1. Au₄Bi₄O₄Se₃S in Imm2, #44: SevenNet-l3i5 (machine-learned potential) E_f -0.6 eV/atom
2. SrOs2O6 in P-31m: SevenNet-l3i5 (machine-learned potential) bulk modulus B 82 GPa
3. Fe₂Zr₃Si₄ in C2/m, #12: PBEsol+DMFT calculated E_gap 0.0 eV
4. CuMoO4-III in P-1, Se substituting for Cu, 1 in 4: r2SCAN+rVV10 (remark: not the ground state) net spin magnetic moment per cell 1 μB, max. atomic spin moment ms 0.500 μB
5. Hf₃PAs in Cmcm, #63: HSE N(E) within ~0.4 eV of EF 0.344 states/eV per atom
6. Pb₄S₃Se in Fmm2, #42: GGA-PBEsol calculated gap between the highest occupied and lowest unoccupied levels 0.125 eV
7. MgIrRhAl in F4̄3m, #216, Ir_{Rh}⁰, 32-atom cell: r2SCAN+D3(BJ)-ATM N(E) within ~0.4 eV of EF 0.287 states/eV per atom
8. Cs₂Rb₂HgBi₂(112̄0) surface in R3̄m, #166, 12.7 Å film: GGA-PBEsol ionisation energy 2.7 eV
9. U₂Pd₂In(100) surface in P4/mbm, #127, 3.7 Å film: SOGGA work function φ 3.6 eV
10. SrCaF₂ in R3̄m, #166: DFT-LDA N(E) within ~0.2 eV of EF 0.226 states/eV per atom, average vF 2.990 10⁵ m/s
11. Mo₄C₃ in R3m, #160: N12 (remark: doubtful: it includes the strain energy of another functional's geometry) E_f -0.1 eV/atom
12. Au₂AgZn, (110)-oriented film, about 10 Å thick, with In for the outermost Ag: GGA-PBEsol (remark: doubtful) N(E) within ~0.2 eV of EF 0.323 states/eV per atom
13. Ti₄Pt₅Zn(101) surface in P4/mmm, #123, 11.1 Å film: HSE calculated E_gap 0.0 eV
14. L12 Ni3Ge in Pm-3m, Ga substituting for Ge, 25% Ga: GGA-PBEsol N(E) within ~0.4 eV of EF 0.862 states/eV per atom
15. CuZn2GaSe4 in R3m: BEEF-vdW N(E) within ~0.4 eV of EF 0.215 states/eV per atom
16. Hf2MnCo3 in R-3m: GGA-PBEsol N(E) within ~0.4 eV of EF 1.120 states/eV per atom, spin polarization around the Fermi energy 1.96 %, max. atomic spin moment ms 1.867 μB
17. Ca₅In in P4/mmm, #123, Va_{Ca}⁰ (site 2 of 3), 24-atom cell: r²SCAN mean outward NN displacement Δr around the defect -0.408 Å, maximum host-atom displacement 0.411 Å
18. L12 CrPt₃ in Pm3̄m, #221, Sn_{Cr}, 1 in 8: N12 (remark: doubtful: it includes the strain energy of another functional's geometry) substitution energy -0.8 eV
19. Na2CaZn2O4 in C2/m, Au substituting for Zn, 1 in 6: r²SCAN a 11.14 Å, lattice constant b 3.366 Å, c lattice constant 8.101 Å, average distance from the dopant site to its 4 nearest neighbors 2.289 Å, lattice volume change on a per-atom basis 0.789 %
20. La₂Hf₃O₉ in I23, #197, Va_{Hf}⁰, 28-atom cell: r2SCAN+rVV10 net spin magnetic moment per cell 4 μB, max. atomic spin moment ms 0.827 μB
21. KGaPo₂ in I4/mcm, #140, Pb_{Ga}, 1 in 8: DFT-LDA (remark: doubtful: it includes the strain energy of another functional's geometry) substitution energy 0.5 eV
22. InBiO₂(101̄0) surface in R3̄m, #166, 8.7 Å film: HSE calculated E_gap 0.0 eV
23. BaPtBi₃(010) surface in Pmn2₁, #31, 13.1 Å film: GGA-PBEsol work function φ 3.2 eV
24. NiIn₆ in P4/mmm, #123, Pb_{In} (site 3 of 3), 1 in 24: GGA-PBEsol (remark: doubtful: the cells may differ in a second way, such as a distortion that only some of them made, so their differences needn't come from the stated change) substitution energy 0.2 eV
25. Rb₂K₂LiAgAs₂ in P1̄, #2: HSE conduction-band effective mass 0.25 m0
26. tetragonal SrTiO3, Ti-site K, 1 out of 8: r²SCAN calculated largest spacing between adjacent energy levels near the Fermi level 1.766 eV, calculated gap between the highest occupied and lowest unoccupied levels 0.022 eV; vs experiment: SrTiO3 (perovskite, I4/mcm): band gap = 3.25 eV (single crystal, 8 K, time-gated photoluminescence)
27. SrAgSi in P6₃/mmc, #194, Va_{Ag}⁰, 24-atom cell, from the pure elements: GGA-PBEsol defect formation energy 1.5 eV
28. Ti6PtGe2 in P-62m, neutral Pt-on-Ti antisite (6-fold site), 27-atom cell, from the pure elements: r2SCAN+SOC (remark: doubtful: it includes the strain energy of another functional's geometry) defect formation energy -0.3 eV
29. TiNb2N3 in P-6m2: SevenNet-0 (machine-learned potential) elastic stiffness coefficient c44 114.6 GPa, Poisson's ratio (Hill) 0.314, isotropic aggregate VP 8.519 km/s, transverse acoustic velocity vT in polycrystalline form 4.438 km/s, ΘD (elastic) 669.5 K
30. HfZr₃C₂ in P3̄m1, #164, N_{C} (next to 6 Zr), 1 in 12: r²SCAN (remark: doubtful: the average over energy may be far from the value at the Fermi level itself, and can even change the other way) N(E) within ~0.4 eV of EF 0.712 states/eV per atom
31. Au2GeSb in Pmmn, (100) surface, 12.5 Å film: rev-vdW-DF2 (remark: doubtful: it includes the strain energy of another functional's geometry) E_surf 0.8 J/m²
32. SnGe₄Si(010) surface in Cm, #8, 8.2 Å film, hydrogen-capped: HSE12s calculated E_gap 1.7 eV